Calculated properties

Calculations on the (11-20) O3-sodium cobalt oxide surface in R-3m (7.2 Å thin film) with MACE-MPA-0 (machine-learned potential) yield a surface energy of 0.99 J/m².

With WC, we obtain for the (010) ordered Ta0.5Nb0.5P surface in Pc (9.4 Å thin film) a work function of 3.93 eV.

With GGA-PBEsol, we obtain for the (11-20) surface of cobalt copper silicide CoCuSi4 in R-3m (7.7 Å thin film) a mean distance to the nearest neighbour of 2.308 Å, a distance between the film's outermost nuclei of 6.074 Å and a shortest distance between two atoms of 2.249 Å.

Calculations on neutral Li in an interstitial position in L11 silver antimony ditelluride (28-atom simulation cell, with respect to the elemental phases) with MACE-MPA-0 (machine-learned potential) yield a formation energy of -0.79 eV.

Experiment gives InSb (F-43m) a longitudinal speed of sound of 3.59 km/s (293 K), a transverse speed of sound of 1.91 km/s (293 K) and a Debye temperature of 200 K (calorimetric, limit at 0 K). With PET-MAD-S 1.6 (machine-learned potential), we obtain for indium monoantimonide-I a longitudinal speed of sound in a polycrystal of 3.605 km/s, a transverse speed of sound in a polycrystal of 1.951 km/s and an elastic Debye temperature of 198.2 K.

Experimentally, bulk SiO2 (P42/mnm) has an optical gap of 8.75 eV (single crystal, 290 K, optical absorption threshold). With GGA-PBE, we obtain for the (001) surface of alpha-cristobalite SiO2 in P41212 (5.3 Å film) a computed smallest direct gap of 3.553 eV.

Calculations on B incorporated on the Ge sublattice in Si4GeC3 in P-43m (substitution level 1/4) with r2SCAN+rVV10 (remark: doubtful: it includes the strain energy of another functional's geometry) yield a substitution energy of -2.16 eV.

Calculations on the (110) surface of ScVSi4 in F222 (4.2 Å film) with GGA-PBE yield a density of states within about 0.2 eV of the Fermi level of 0.593 states/eV per atom.

With GGA-PBEsol, we obtain for Ru2CoPtAl4 in P4/mmm a lattice constant a of 2.979 Å, a lattice constant c of 11.69 Å, a density of 9.030 g/cm³, a mean distance to the nearest neighbour of 2.537 Å and a shortest distance between two atoms of 2.520 Å.

With GGA-PBEsol, we obtain for the (100) surface of Ga3SbS4 in I4/mmm (8.1 Å film) a mean distance to the nearest neighbour of 2.564 Å, a distance between the film's outermost nuclei of 5.519 Å and a shortest distance between two atoms of 2.494 Å.

Calculations on the (10-10) surface of nickel cobalt sulfide NiCoS2 in P-3m1 (8.7 Å thin film) with LDA yield a work function of 5.55 eV.

With PET-OMat-S (machine-learned potential), we obtain for a neutral As-on-Ga antisite (site 1 of 3) in Ga3AlAs4 in P1 (32-atom cell, from the pure elements) a formation energy of 1.87 eV.

With PET-MAD-S 1.6 (machine-learned potential), we obtain for the cadmium mercury magnesium selenide CdHgMg2Se4 in Pmm2 a volume of 27.7 Å³ per atom.

With GGA-PBEsol, we obtain for intermetallic LaMn2Li3 in P6/mmm a density of states within about 0.4 eV of the Fermi level of 0.797 states/eV per atom and a largest spin moment on one atom of 3.360 μB.

Calculations on the (110) surface of elpasolite (dipotassium sodium aluminum hexafluoride) (5.7 Å thin film) with HSE06@PBE yield a computed band gap of 7.42 eV.

Calculations on the hafnium zirconium selenide Hf2ZrSe6 in R-3 with r2SCAN+D3(BJ)-ATM yield a volume of 25.6 Å³ per atom.

Calculations on the (100) intermetallic PdAg2 surface in C2/m (12.7 Å thin film) with EAM (force field) yield a surface energy of 1.39 J/m².

Calculations on the platinum gallium antimonide Pt2GaSb in Pmn2_1 with PET-OMat-S (machine-learned potential) yield a shear modulus (Hill average) of 39.37 GPa and a Young's modulus (Hill average) of 106.9 GPa.

With HSE06@PBE, we obtain for an isolated sheet of InSbSTe2 in R3m (number of layers: 1) (remark: doubtful) an electron affinity of 4.69 eV.

Calculations on the (010) intermetallic Fe3CoPtNi surface in Amm2 (3.7 Å thin film) with EAM (force field) yield a surface energy of 2.21 J/m².

With r²SCAN, we obtain for the titanium vanadium tungsten oxide TiV2WO10 in Pmn2_1 (remark: doubtful) a hole mass (harmonic mean over directions) of 2.194 m_e.

With SevenNet-l3i5 (machine-learned potential), we obtain for P substituting for S (site 1 of 3) in NbWS3Te in P3m1 (1 in 12) (remark: doubtful: it includes the strain energy of another functional's geometry) a substitution energy of 1.18 eV.

With GGA-PBEsol, we obtain for a neutral Si monovacancy (site 4 of 4) in TaSiC2 in P3m1 (48-atom simulation cell, with respect to the elemental phases) a formation energy of 7.20 eV.

Calculations on the (100) surface of lanthanum iron platinum silicide LaFePtSi2 in I-4m2 (6.1 Å thin film) with GGA-PBE (remark: doubtful) yield a surface energy of 1.62 J/m².

With rSCAN, we obtain for the (100) surface of gallium aluminum arsenide Ga2AlAs3 in Imm2 (4.1 Å thin film) an electron affinity of 3.69 eV.

Experimentally, PbBi2Te4 (R-3m) has a = 4.436 Å (trigonal) and a density of 7.92 g/cm³ (trigonal). Calculations on rucklidgeite (PbBi2Te4) with rev-vdW-DF2 yield a lattice constant a of 4.470 Å, a lattice constant c of 42.11 Å, a density of 7.764 g/cm³, a mean distance to the nearest neighbour of 3.152 Å and a mean spacing of the layers of 14.04 Å.

With LDA, we obtain for the (11-20) surface of ZrMoN2 in P-6m2 (7.3 Å film) a density of states within about 0.2 eV of the Fermi level of 0.613 states/eV per atom.

With GGA-PBE, we obtain for intermetallic LiMg2Ag3 in P-3m1 a density of 5.894 g/cm³, a mean distance to the nearest neighbour of 2.824 Å, a lattice constant a of 4.641 Å, a lattice constant c of 5.728 Å, a mean distance from Mg to its 8 nearest neighbours of 2.854 Å and a mean distance from Li to its 8 nearest neighbours of 2.841 Å.

Calculations on Rh2SbSe8 in P-1 with PET-OMAD-S (machine-learned potential) yield a bulk modulus of 57 GPa.

With GGA-PBE, we obtain for Cd3Mg2ZnS4Se2 in P3m1 a hole mass (harmonic mean over directions) of 0.425 m_e and an energy of mixing from Cd3Zn3S4Se2 and Cd3Mg3S4Se2 in the P3m1 structure of -2.970 meV/atom.

Calculations on lithium hexafluoroarsenate(V) in R-3 with HSE06@PBE yield a computed widest gap near the Fermi level of 8.199 eV and a computed gap between filled and empty levels of 8.199 eV.

Calculations on ordered Hf0.5Zr0.5N in C2/m with SevenNet-l3i5 (machine-learned potential) yield a bulk modulus of 268 GPa.